{"compound": "Al6N5P", "space_group": "P31m", "system": "ε_biax = -2.4% in the (0001) plane", "method": "PBEsol", "lowest optical phonon frequency at Γ (imaginary shown as negative) [cm^-1]": 189.6, "orientation-averaged phonon thermal conductivity at room temperature [W/(m·K)]": 79.87, "lattice thermal conductivity perpendicular to the c axis at room temperature [W/(m·K)]": 78.32, "κL along the c axis at room temperature [W/(m·K)]": 82.98, "isotopically pure lattice thermal conductivity κ_pure at room temperature, averaged over x, y and z [W/(m·K)]": 79.90}
{"compound": "Ba3P2O2Se6", "space_group": "P-3m1", "system": "ε_biax = -1.5% in the (0001) plane", "method": "r2SCAN", "lowest optical phonon frequency at Γ (imaginary shown as negative) [cm^-1]": -26.39, "average high-frequency dielectric constant": 4.730, "directionally averaged long-wavelength refractive index": 2.175}
{"compound": "Ga3AlP2Sb2", "space_group": "Cmm2", "method": "r2SCAN", "longitudinal sound velocity vl (polycrystalline) [km s⁻¹]": 5.188, "polycrystalline transverse sound velocity [km s⁻¹]": 3.041, "ΘD (elastic) [K]": 346.0}
{"compound": "In2CaGe2", "space_group": "P-3m1", "method": "SCAN", "electronic density of states near the Fermi level (within about 0.2 eV) [states/eV per atom]": 0.125}
{"compound": "PbAg2BeSe4", "space_group": "I-4", "system": "in the unit cell of BeAg2GeSe4", "method": "r2SCAN", "average nearest-neighbor distance [angstrom]": 2.327, "average distance from the Pb site to its 4 nearest neighbors [angstrom]": 2.619}
{"compound": "In2Ni4Co2BC", "space_group": "I4/mmm", "system": "in the unit cell of Ir2Ni4In2BC", "method": "r2SCAN+rVV10", "electronic density of states near the Fermi level (within about 0.2 eV) [states/eV per atom]": 0.426, "spin polarization P close to the Fermi level [%]": -0.32, "largest on-site spin moment [μB]": 1.484}
{"compound": "ordered GaTe0.5S0.5", "space_group": "P6_3mc", "method": "r2SCAN+D3(BJ)", "conduction-band effective mass [m0]": 0.21}
{"compound": "ordered NaCl0.5Br0.5", "space_group": "R-3m", "method": "DSH", "computed band gap [eV]": 7.31}
{"compound": "ordered Ga2SeTe0.5S1.5", "space_group": "P1", "method": "PBEsol", "longitudinal sound velocity vl (polycrystalline) [km s⁻¹]": 3.601, "polycrystalline transverse sound velocity [km s⁻¹]": 2.114, "ΘD (elastic) [K]": 242.0}
{"compound": "Cu2TiCaGe", "space_group": "I-4m2", "method": "optB88-vdW", "heat of formation [eV atom⁻¹]": -0.26}
{"compound": "MoWNbO9", "space_group": "P3m1", "method": "PET-OMat-S (machine-learned potential)", "lowest optical phonon frequency at Γ (imaginary shown as negative) [cm^-1]": 116.2}
{"compound": "In2NiPd", "space_group": "Fm-3m", "method": "PBEsol", "volume [Å³/atom]": 16.1}
{"compound": "Al3Ge", "space_group": "Pm-3m", "method": "LDA", "remark": "doubtful", "mean Fermi speed [10⁵ m/s]": 10.11}
{"compound": "ordered TiS1.25Se0.75", "space_group": "Pm", "method": "rVV10", "volume [Å³/atom]": 20.8}
{"compound": "ordered Zr0.5Ti0.5As", "space_group": "P6_3mc", "method": "PBEsol+SOC", "electronic density of states near the Fermi level (within about 0.2 eV) [states/eV per atom]": 0.399}
{"compound": "ordered Ta0.5Nb0.5Co3", "space_group": "P4/mmm", "method": "r2SCAN+rVV10", "electronic density of states near the Fermi level (within about 0.2 eV) [states/eV per atom]": 0.730}
{"compound": "MoMg3P4", "space_group": "Pmn2_1", "system": "-0.5% uniaxial strain parallel to [100]", "method": "HSE06", "computed band gap [eV]": 1.24}
{"compound": "ordered HfGa0.5Al1.5", "space_group": "R-3m", "method": "HSE06", "volume [Å³/atom]": 17.0}
{"compound": "Ga2AgLiSe4", "space_group": "I-4", "method": "r2SCAN+D3(BJ)", "heat of formation [eV atom⁻¹]": -0.79}
{"compound": "Al3CoTi2", "space_group": "R-3m", "system": "under an applied pressure of 4 GPa", "method": "LDA", "volume [Å³/atom]": 13.7}
{"compound": "Rh2PtIr", "space_group": "P2/m", "method": "r2SCAN+SOC", "volume [Å³/atom]": 14.2}
{"compound": "montroydite (HgO)", "system": "ε_biax = -2% in the (001) plane", "method": "HSE06+D3", "cell length a [angstrom]": 6.515, "cell parameter along the b axis [angstrom]": 5.602, "c lattice constant [angstrom]": 3.698, "crystal density [g/cm³]": 10.66, "average nearest-neighbor distance [angstrom]": 2.029, "minimum first-shell coordination distance d_min of Hg [angstrom]": 2.029, "experiment": "HgO (Pnma): a = 6.613, b = 5.521, c = 3.522 Å (diffraction, on the paper's own axes); unstrained HgO (montroydite, Pnma): density = 11.1 g/cm³"}
{"compound": "AuZrCaLi", "space_group": "F-43m", "method": "r2SCAN", "heat of formation [eV atom⁻¹]": -0.18}
{"compound": "Ga2Co2La", "space_group": "I4/mmm", "method": "LDA", "remark": "doubtful: it includes the strain energy of another functional's geometry", "heat of formation [eV atom⁻¹]": -0.38}
{"compound": "ordered FeAl1.5Ga0.5", "space_group": "C2", "system": "ε_biax = +1% in the (001) plane", "method": "HSE06", "computed min. direct gap [eV]": 1.089, "strain energy [meV atom⁻¹]": 2.500, "average in-plane stress (tensile positive) [GPa]": 3.151}
{"compound": "ZnO2", "space_group": "Pa-3", "method": "LDA+U", "lowest optical phonon frequency at Γ (imaginary shown as negative) [cm^-1]": 155.3}
{"compound": "Rh2SrGeAs", "space_group": "Fmm2", "method": "r2SCAN", "computed band gap [eV]": 0.00}
{"compound": "Ce3NaRb2S6", "space_group": "C2/m", "method": "PBEsol", "average distance from Rb to its 6 nearest neighbors [angstrom]": 3.243, "average distance from Na to its 6 nearest neighbors [angstrom]": 3.183}
{"compound": "ordered La3Zn2Al0.5Ga0.5", "space_group": "I4/mmm", "method": "AM05", "electronic density of states near the Fermi level (within about 0.4 eV) [states/eV per atom]": 0.873}
{"compound": "Pd3ScZn2", "space_group": "P4/mmm", "method": "PBEsol", "volume [Å³/atom]": 14.9}
{"compound": "OsNbLiSi", "space_group": "F-43m", "method": "N12", "νH": 0.290, "longitudinal sound velocity vl (polycrystalline) [km s⁻¹]": 6.051, "polycrystalline transverse sound velocity [km s⁻¹]": 3.288, "ΘD (elastic) [K]": 459.1}
{"compound": "ZrSi2CGe2", "space_group": "Imm2", "system": "ε_biax = +1.5% in the (100) plane", "method": "r2SCAN", "cell length a [angstrom]": 3.160, "cell parameter along the b axis [angstrom]": 3.941, "c lattice constant [angstrom]": 18.40, "crystal density [g/cm³]": 4.414, "average nearest-neighbor distance [angstrom]": 2.199, "minimum first-shell coordination distance d_min of Ge [angstrom]": 2.408}